Nb$_5$Ga$_3$ (112) surface (I4/mcm, no. 140) / GGA-PBEsol / γ$_{surf}$: 2.40 J m⁻²
NiPd$_2$Te$_2$ (Ibam, no. 72) / r2SCAN meta-GGA / formation energy from the elements: -0.30 eV/atom
ScZr$_4$N (C2/c, no. 15) / r2SCAN meta-GGA / ρ(300 K) for 8 nm × 8 nm wire (r2SCAN, SOC-corrected where applicable): 181.0 uOhm cm / Drude relaxation time at room temperature (r2SCAN, with any spin-orbit correction): 7.9 fs / resistivity due to phonon scattering at 77 K, calculated with Ziman's formula: 22.23 uOhm cm / r²SCAN intraband plasma frequency with spin-orbit coupling correction, if any: 2.02 eV / d ln ρ$_e$-ph/dT at room temperature (r2SCAN, SOC-corrected where applicable): 0.371 % per K / maximum-to-minimum directional resistivity ratio from r2SCAN with any spin-orbit coupling correction: 1.86
Al2 Bi1 S4 (P4/nnc, no. 126) / r2SCAN meta-GGA / ρ: 3.75 g/cc / signed distance to the hull of all other phases (positive above): -41 meV per atom / E$_{coh}$ per atom: 4.07 eV/atom
Na$_3$BS$_3$ (sodium orthothioborate) (C2/c, no. 15) / r2SCAN meta-GGA / magnetic moment: 0.00 μB/atom
CuMn$_3$Br$_8$ (C2/m, no. 12) / r2SCAN+U+rVV10 / bulk elastic modulus: 22 GPa
K$_2$TeSe$_3$ (P2$_1$/c, no. 14) / r2SCAN+rVV10 / ρ: 3.55 g/cc / signed distance to the hull of all other phases (positive above): 8 meV per atom / E$_{coh}$ per atom: 2.90 eV/atom
Ba$_5$V$_3$O$_{13}$ (P6$_3$/m, no. 176) / r2SCAN meta-GGA (remark: without LO-TO splitting) / highest Γ-point phonon frequency: 882 cm^-1
ZrMn$_6$Sn$_6$ (P6/mmm, no. 191) / r2SCAN meta-GGA / largest local moment: 3.63 μB / magnetization: 0.00 T / magnitude of the spin polarization at the Fermi level: 0.00 % / FM stabilisation energy against the most favourable competing order: -25 meV per magnetic atom; vs observed: ordered moment 2.11 μB (for Mn, at 2 K, by neutron diffraction)
sodalite-type C4A3 / r2SCAN, of the electrons alone, at long wavelengths / optical birefringence: 0.000 / real part of the refractive index: 1.612
ZnTi$_3$N$_2$ (P6$_3$/mmc, no. 194) / r2SCAN meta-GGA / magnetic moment: 0.00 μB/atom
AuInO$_2$ (P6$_3$/mmc, no. 194) / r2SCAN meta-GGA / ρ: 9.67 g/cc / signed distance to the hull of all other phases (positive above): 22 meV per atom / E$_{coh}$ per atom: 4.02 eV/atom